First-principles data

Calculations on MgCd3Zn3Se7 (R3m) with PET-OMat-S (machine-learned potential) yield a formation energy from the elements of -0.73 eV per atom.

Calculations on TiAgAl5 (P4/mmm) with BLYP (remark: doubtful: it includes the strain energy of another functional's geometry) yield a formation energy from the elements of -0.13 eV per atom.

Calculations on TaNb3Mo4 (Pmmm) with AM05 (remark: doubtful: it includes the strain energy of another functional's geometry) yield a formation energy from the elements of -0.12 eV per atom.

With BEEF-vdW, we obtain for SrMn2F6 (P-31m) a formation energy from the elements of -3.08 eV per atom.

With rev-vdW-DF2, we obtain for CaCu2As2 (P-3m1) (remark: doubtful: it includes the strain energy of another functional's geometry) a formation energy from the elements of -0.42 eV per atom.

With hybrid DFT (HSE06), we obtain for cubic perovskite BaNbO3 (Pm-3m) (remark: doubtful: it includes the strain energy of another functional's geometry) a formation energy from the elements of -2.90 eV per atom.

With MACE-MPA-0+D3(BJ) (machine-learned potential), we obtain for monoclinic CaSi2O5 a formation energy from the elements of -3.13 eV per atom. In experiments on CaSi2O5 (P-1), the formation enthalpy is -2483 kJ/mol (by high-temperature oxide melt calorimetry).

With r2SCAN+D4, we obtain for Bi2Sb2SeTe5 (C2/m) a formation energy from the elements of -0.22 eV per atom.

With PET-OMAD-S (machine-learned potential), we obtain for Sr2SbBr (I4_1/amd) a formation energy from the elements of -1.54 eV per atom.

Calculations on MgCu2S2Se (I-4m2) with DFT-PBEsol yield a formation energy from the elements of -0.53 eV per atom.

Calculations on K3NaO2 (P-4m2) with r2SCAN+D4 (remark: doubtful: it includes the strain energy of another functional's geometry) yield a formation energy from the elements of -1.20 eV per atom.

With DFT (r2SCAN), we obtain for ScZr2N2 (Immm) a formation energy from the elements of -1.62 eV per atom.

Calculations on In3PAs2 (P63mc) with DFT (r2SCAN) yield a formation energy from the elements of -0.37 eV per atom.

With AM05, we obtain for W3Cr5 (P4/mmm) a formation energy from the elements of 0.07 eV per atom.

With rVV10, we obtain for Mg2PbSiP4 (I-4) a formation energy from the elements of -0.30 eV per atom.

With DFT (r2SCAN), we obtain for BaRh2Sn2 (I4/mmm) a formation energy from the elements of -0.66 eV per atom.

With DFT (r2SCAN), we obtain for CsAgPtF6 (P312) a formation energy from the elements of -1.90 eV per atom.

Calculations on BaSn2Ge2 (I4/mmm) with mBEEF yield a formation energy from the elements of -0.29 eV per atom.

With rVV10, we obtain for HfSnSe4 (P2/m) a formation energy from the elements of -0.74 eV per atom.

Calculations on Cu2AgNi3O6 (C2/m) with DFT (r2SCAN) (remark: doubtful) yield a formation energy from the elements of -0.82 eV per atom.

Calculations on TiTaGe2 (Pmmm) with r2SCAN+SOC yield a formation energy from the elements of -0.28 eV per atom.

Calculations on BeCd3S2Te2 (Fmm2) with PET-OMAD-S (machine-learned potential) yield a formation energy from the elements of -0.50 eV per atom.

Calculations on SrHe2TiF6 (Fm-3m) with DFT (LDA) yield a formation energy from the elements of -3.08 eV per atom.

With rev-vdW-DF2, we obtain for TaAu2Al (P63/mmc) (remark: doubtful: it includes the strain energy of another functional's geometry) a formation energy from the elements of -0.02 eV per atom.